DFT results

Calculations on Ag₂CdGeSe₃Te [Cm] with mBJ yield a calculated lowest direct band-gap energy E_dir of 0.695 eV.
With hybrid DFT (HSE06), we obtain for Cs3Ag2Cl2Br3 [I4/mmm] (+2% uniaxial strain along [110], other dimensions held) a calculated lowest direct band-gap energy E_dir of 3.870 eV.
With r2SCAN0, we obtain for Be₃Mg₃S₅Te [P3m1] a calculated lowest direct band-gap energy E_dir of 3.689 eV.
With LC-ωPBE, we obtain for LiNaTe [P4/nmm] a calculated lowest direct band-gap energy E_dir of 7.760 eV.
Calculations on KLiCu2Br4 [I222] (+1% uniaxial strain along [010], other dimensions held) with DFT (r2SCAN) yield a calculated lowest direct band-gap energy E_dir of 3.020 eV.
With WC, we obtain for BGaNP [P3m1] a calculated lowest direct band-gap energy E_dir of 0.442 eV.
With hybrid DFT (HSE06), we obtain for As₄BeCdGe₂ [I4̄2m] (same cell size and shape as BeZnGe₂As₄) a calculated lowest direct band-gap energy E_dir of 0.496 eV.
Calculations on Al₄GaPSb₄ [R3m] with HSEsol yield a calculated lowest direct band-gap energy E_dir of 0.752 eV.
With TASK, we obtain for MgTe₆Zn₅ [P3m1] a calculated lowest direct band-gap energy E_dir of 2.632 eV.
With r2SCAN0, we obtain for MgS₂ [Pa3̄] (-1% isotropic strain within the (001) plane) a calculated lowest direct band-gap energy E_dir of 4.686 eV.
Calculations on CdCsNaO₂ [C2/m] with MVS yield a calculated lowest direct band-gap energy E_dir of 2.226 eV.
Calculations on 1T-HfSe₂ [P3̄m1] (ε_[0001] = -1%, uniaxial) with LDA (VWN) yield a calculated lowest direct band-gap energy E_dir of 1.286 eV. Measurements on unstrained HfSe2 (1T, P-3m1) find a smallest direct gap of 2.02 eV (reflectivity).
With WC, we obtain for O₂Sn [Pnma] (same cell size and shape as TiO₂) a calculated lowest direct band-gap energy E_dir of 2.260 eV. When unstrained O2Sn (rutile, P42/mnm) is measured, the band gap is 3.7 eV.
Calculations on CaMg₂Se₃ [P3̄m1] with WC yield a calculated lowest direct band-gap energy E_dir of 2.395 eV.
With HSE06+D3(BJ), we obtain for GeLuTe₃ [P3̄1m] a calculated lowest direct band-gap energy E_dir of 1.329 eV and a mh* (harmonic average over directions) of 0.278 m0.
With PBE0-1/3, we obtain for Mg₃S₂Se [Immm] a calculated lowest direct band-gap energy E_dir of 4.524 eV.
With DD-RSH-CAM, we obtain for TlNbO4 [Pnc2] a calculated lowest direct band-gap energy E_dir of 4.131 eV.
Calculations on Cs3TeO4Cl [P-43m] with DD-r2SCANH yield a calculated lowest direct band-gap energy E_dir of 7.229 eV.
Calculations on MgO₂Zn [P6̄m2] (at a pressure of 8 GPa) with hybrid DFT (HSE06) yield a calculated lowest direct band-gap energy E_dir of 3.849 eV. Measurements on MgO2Zn (alloy, P63mc) find a band gap of 4.5 eV (film).
With M11, we obtain for GeSi₇ [Pmm2] a calculated lowest direct band-gap energy E_dir of 5.367 eV.
With hybrid DFT (HSE06), we obtain for Br₂CsF₂Rb [I4mm] (at a pressure of 2 GPa) a calculated lowest direct band-gap energy E_dir of 3.930 eV.
With hybrid DFT (HSE06), we obtain for AlCdSSb [R3m] a calculated lowest direct band-gap energy E_dir of 1.027 eV.
With MN15, we obtain for ZnBiBr [Cmcm] a calculated lowest direct band-gap energy E_dir of 1.408 eV.
With hybrid DFT (HSE06), we obtain for foordite Nb₂O₆Sn (-4.5% isotropic strain within the (001) plane) a calculated lowest direct band-gap energy E_dir of 2.440 eV.